Simulation summary

| Compound | Symmetry | System | Method | Remark | Result | expt. |
|---|---|---|---|---|---|---|
| PtCoB₂ | P2₁/m, No. 11 | - | DFT-PBEsol | - | mean distance from the Pt site to its 7 nearest neighbours 2.329 Å | - |
| beta-MoSi2 | P6222 | - | BLYP | doubtful: the gap is so narrow that the bands may be crossed or inverted | calculated smallest direct gap 0.430 eV | - |
| Al5NP3As | Imm2 | - | DFT-PBEsol | - | bulk modulus 95 GPa | - |
| orthorhombic PtSi | Pnma | +1.5% uniaxial strain along [100] | MACE-MPA-0 (machine-learned potential) | - | energy relative to the unstrained cell 1.913 meV/atom; uniaxial stress, positive in tension 2.618 GPa | - |
| ordered PbTe₀.₂₅Se₀.₇₅ | Pm3̄m, No. 221 | -3.6% uniaxial strain along [111] | DFT-r2SCAN | - | calculated smallest direct gap 0.217 eV | - |
| LuYAl₂O₆ | P4/mmm, No. 123 | - | HSE06@PBE | - | calculated band gap 4.79 eV | - |
| rock-salt vanadium mononitride | Fm3̄m, No. 225 | - | DFT (LDA) | - | density of states within about 0.2 eV of the Fermi level 0.839 states/eV per atom; mean Fermi velocity 4.359 10⁵ m/s | - |
| Li₅SbO₅ | C2/m, No. 12 | +1.5% uniaxial strain along [001] | DFT-PBEsol | - | electron effective mass 0.53 m_e | - |
| In2Ga2AlP5 | C2 | C2 order | PBEsol+D3(BJ) | doubtful: it includes the strain energy of another functional's geometry | formation energy -0.29 eV/atom | - |
| TaWSSe₃ | P3m1, No. 156 | - | DFT-PBEsol | - | density of states within about 0.2 eV of the Fermi level 0.438 states/eV per atom | - |
| lanthanum scandate | P3m1, No. 156 | - | SevenNet-l3i5 (machine-learned potential) | - | volume 14.2 Å³/atom | LaScO3 (Pnma): volume = 13.31 Å³/atom (diffraction) |
| LaCu₂ | P6/mmm, No. 191 | - | DFT-r2SCAN | without LO-TO splitting | highest zone-center phonon 183 cm-1 | - |